Calculated properties

* stannite-type CuZn2InS4, uniaxially strained by +1.6% along [110]: PET-MAD-S 1.6 (machine-learned potential) volume 21 Å³ per atom
* Cd3SbBr3 (Pm, #6): SCAN calculated bandgap energy 0.7 eV
* stannite Cu2ZnSiTe4: PET-OMAD-S (machine-learned potential) (remark: without LO-TO splitting) highest optical phonon frequency at Γ 342 1/cm
* NbW4Mo (C2/m, #12), pressurized to 6 GPa: PBEsol (remark: without LO-TO splitting) highest optical phonon frequency at Γ 281 1/cm
* K5NaO2Po (P4/mmm, #123): HSE06 calculated direct gap Eg,dir 1.670 eV
* TiZrMo2Si2 (I4mm), on the lattice of TiZrTa2Si2: r²SCAN N(E) within ~0.2 eV of EF 0.565 states/eV per atom
* InSn (P4/mmm, #123): MACE-MPA-0 (machine-learned potential) (remark: doubtful: it relaxed to a cell whose proportions differ from the given one's by over 8%; without LO-TO splitting) highest optical phonon frequency at Γ 101 1/cm
* Cd2STe (P-4m2, #115), uniaxially strained by +1.2% along [100]: PBEsol on HSE06 bands+SOC isotropically averaged electron mobility μe at 300 K 646.9 cm²/Vs, electron mobility along the stress direction at 300 K 642.5 cm²/Vs, μn (⊥ stress, avg., 300 K) 649.0 cm²/Vs, orientation-averaged mobility of holes at 300 K 92.35 cm²/Vs, 300 K mobility of holes in the loading direction 90.42 cm²/Vs, 300 K mobility of holes averaged over directions perpendicular to the stress 93.31 cm²/Vs
* Al3As2Sb (Imm2, #44), (010) plane strained biaxially by +4.5%: r²SCAN+D4 calculated bandgap energy 1.3 eV
* AuAg (Pmma, #51): r²SCAN N(E) within ~0.4 eV of EF 0.263 states/eV per atom
* BaNiZnF6 (P312): r²SCAN unit-cell edge length a 5.335 angstrom, cell length c 5.582 angstrom, volumetric mass density 4.531 g/cm³, mean nearest-neighbour distance 2.076 angstrom
* SnGe3 (Cmcm, #63): HSE06 (remark: doubtful: it includes the strain energy of another functional's geometry) ΔHf 0.0 eV per atom
* In2Al3N2Sb3 (R3m, #160): r²SCAN+D4 ΔHf 0.0 eV per atom
* Cs4Cu3Ag (Pmm2): r²SCAN volume 40 Å³ per atom
* Ca2MgSi3 (R-3m, #166): BLYP volume 21 Å³ per atom
* alpha-Al, uniaxially strained by -3.6% along [111]: WC N(E) within ~0.2 eV of EF 0.371 states/eV per atom, Fermi velocity averaged over the Fermi surface 14.87 10⁵ m/s, direction-averaged ωp 12.45 eV, basal-plane Drude plasma energy ħω_p 12.66 eV, ħω_p,c 12.02 eV, (ρλ)_avg over directions 5.025 10⁻¹⁶ Ω m² [experiment: unstrained Al (Fm-3m): plasma energy 14.9 eV, plasma energy 14.76 eV (Drude fit to measurements, epsilon infinity taken as 1), plasma energy 12.3 eV (Drude fit to optical data), product of resistivity and mean free path 7.6 10⁻¹⁶ Ω m² (single crystal, by Fuchs' model, residual resistivity against thickness)]